Calculated properties

* 2H-LiNbS2, under 6 GPa pressure: GW (G₀W₀@PBE) calculated band gap 1.06 eV
* half-Heusler LiZnAs: PBEsol calculated band gap 0.66 eV; vs lab value: band gap = 1.51 eV
* stishovite (SiO2) in P42/mnm, under 4 GPa pressure: GW (G₀W₀@PBE) calculated band gap 8.19 eV; vs lab value: SiO2 (P42/mnm) at ambient pressure: optical gap = 8.75 eV (single crystal, 290 K, optical absorption threshold)
* ordered InP0.5As0.5 in P-4m2, in the unit cell of In2PSb: HSEsol calculated band gap 0.19 eV
* NbP in I41md: HSE06 (remark: doubtful: the step to a band edge, which was taken from another method's bands, may not hold here) calculated band gap 0.00 eV; vs lab value: band gap = 0 eV (a metal, no gap)
* rock-salt ZnO: HSE06 calculated band gap 2.71 eV; vs lab value: ZnO (phase not stated): band gap = 3.37 eV (bulk literature value)
* TaNbMo in I4mm, in the unit cell of TaWMo: revPBE calculated band gap 0.00 eV
* CaGeO3 in R-3c: HSE06@PBE calculated band gap 4.65 eV
* cubic KTaO3, under 6 GPa pressure: HSE06@PBE calculated band gap 4.00 eV; vs lab value: KTaO3 (Pm-3m): band gap = 3.5 eV (n-type)
* ordered Mg0.5Zn0.5Se in P3m1, -1% biaxial strain parallel to (0001): PBEsol calculated band gap 1.60 eV
* hcp Y in P63/mmc, at 3 GPa: BLYP calculated band gap 0.00 eV; vs lab value: Y (α, P63/mmc) at ambient pressure: band gap = 0 eV (a metal, no gap)
* WTaAl2 in P4/mmm: PBEsol+SOC calculated band gap 0.00 eV
* antifluorite K2Se, under 2 GPa pressure: PBE calculated band gap 2.31 eV
* ordered Mg0.5Zn0.5O in P4/mmm, under +4.5% shear between [001] and [100]: GW (G₀W₀@PBE) calculated band gap 3.13 eV; vs lab value: Mg0.5Zn0.5O (alloy, P63mc): band gap = 4.5 eV (film)
* zinc-blende AlAs, +3% axial strain in the [110] direction: HSE06@PBE calculated band gap 1.87 eV; vs lab value: unstrained AlAs (F-43m): band gap = 2.16 eV (approximate)
* ordered Sn0.5Ge0.25Si0.25 in P-4m2, +2% axial strain in the [001] direction: B3LYP calculated band gap 0.90 eV
* ordered Ga0.25Al0.75N in I-42m, -4.5% biaxial strain parallel to (100): PBE calculated band gap 3.15 eV; vs lab value: Ga0.25Al0.75N (alloy, wurtzite, P63mc): band gap = 5.25 eV (film, 300 K, deep-UV photoluminescence)
* rock-salt CaTe in Fm-3m, under 2 GPa pressure: LDA calculated band gap 1.13 eV; vs lab value: CaTe (Fm-3m) at ambient pressure: optical gap = 4.1 eV
* GaAl2P2As in P3m1, +1% biaxial strain parallel to (0001): PBE0 calculated band gap 2.88 eV
* L12 Zr3Al, under 2 GPa pressure: PBE calculated band gap 0.00 eV; vs lab value: Zr3Al (Pm-3m) at ambient pressure: band gap = 0 eV (a metal, no gap)
* ordered In0.5Al0.5P in P3m1, -4.5% biaxial strain parallel to (0001), zero out-of-plane strain: B3LYP calculated band gap 2.39 eV; vs lab value: In0.5Al0.5P (alloy, F-43m): smallest direct gap = 2.69 eV (film, 5 K)
* Ca2PI in R-3m: PBEsol calculated band gap 1.48 eV
* YP in Fm-3m: PBEsol calculated band gap 0.00 eV; vs lab value: band gap = 1.0 eV
* wurtzite InN in P63mc: HSE06 calculated band gap 0.73 eV; vs lab value: band gap = 0.7 eV (wurtzite, 298 K, approximate)
* GaBPSb in P3m1: LDA calculated band gap 0.64 eV
* zinc-blende GaP, -1% biaxial strain parallel to (001): GW (G₀W₀@PBEsol) calculated band gap 1.94 eV; vs lab value: unstrained GaP (zinc-blende, F-43m): band gap = 2.3 eV (indirect)
* WC-type MoP, under 4 GPa pressure: PBEsol calculated band gap 0.00 eV; vs lab value: MoP (P-6m2) at ambient pressure: band gap = 0 eV (a metal, no gap)
* V3S2 in R32: PBEsol calculated band gap 0.00 eV
* In2AlP2Sb in I-4m2, on the lattice of In2AlAs2Sb: LDA (remark: doubtful: the gap is so narrow that the bands may be crossed or inverted) calculated band gap 0.07 eV
* MgZn2O3 in I-4m2, +2% biaxial strain in the (100) plane: HSE06@PBE calculated band gap 3.08 eV; vs lab value: MgZn2O3 (alloy, P63mc): band gap = 3.99 eV (film, optical transmission)
* cubic Laves phase HfNi2: LDA calculated band gap 0.00 eV
* wurtzite BP in P63mc, under 2 GPa pressure: r²SCAN calculated band gap 1.15 eV; vs lab value: BP (F-43m) at ambient pressure: band gap = 2.0 eV (300 K)